Calculated properties

PET-OMAD-S (machine-learned potential) run on Ag2HgGeSe2Te2(110) slab (No. 42), t_film = 12.3 Å (remark: doubtful: the cells may differ in a second way, such as a distortion that only some of them made, so their differences needn't come from the stated change) finished: surface energy = 0.34 J/m²
mTASK run on NbRu3, slab cut parallel to the (0001) plane, t ≈ 9 Å, outermost Ru atoms replaced with Pt (remark: doubtful) finished: density of states within about 0.2 eV of the Fermi level = 0.584 states/eV per atom
r²SCAN run on α′-digallium trisulfide (No. 9), Te_{S} center (site 2 of 3), site fraction 1/18 finished: substitution energy = 1.09 eV
HSE run on NbAgGe2 (No. 129) finished: computed band gap = 0.00 eV
r²SCAN run on Sr3CaZn2(110) slab (No. 99), t_film = 8.1 Å finished: work function = 2.74 eV
HISS+SOC run on SrAg2GeS4 (No. 23) finished: computed band gap = 1.91 eV [experimental value: SrAg2GeS4 (tetragonal Ag2BaGeS4 type, I-42m): band gap = 1.73 eV (powder, diffuse reflectance)]
r²SCAN run on Co4Pt3Pd2Ni(110) slab (No. 123), t_film = 3.8 Å finished: density of states within about 0.2 eV of the Fermi level = 0.948 states/eV per atom, spin polarisation near the Fermi level = -68.27 %, largest spin moment on one atom = 2.267 μB
r²SCAN run on Y3Pd2Sn3(10-10) slab (No. 189), t_film = 6.5 Å finished: work function = 3.76 eV
rVV10 run on TaV3Te8 (P-6m2), neutral Te vacancy (site 2 of 4), 36-atom cell, from the pure elements finished: formation energy = 1.35 eV
r²SCAN run on zircon-type hafnium(IV) silicate, Hf-site vanadium, V doping level: 25% finished: net spin moment of the cell = 1 μB, largest spin moment on one atom = 0.984 μB
r²SCAN run on K3CuC4N4 (R3c), As substituting for C (2-fold site), 1 in 8 (remark: doubtful: the run may have ended in a false, metastable or unconverged electronic or spin state) finished: computed gap between filled and empty levels = 0.000 eV
PBEsol+SOC run on layered lithium niobite, W_{Li} center, site fraction 1/8 finished: net spin moment of the cell = 0.966 μB, largest spin moment on one atom = 0.624 μB, largest orbital moment on one atom, in size = 0.129 μB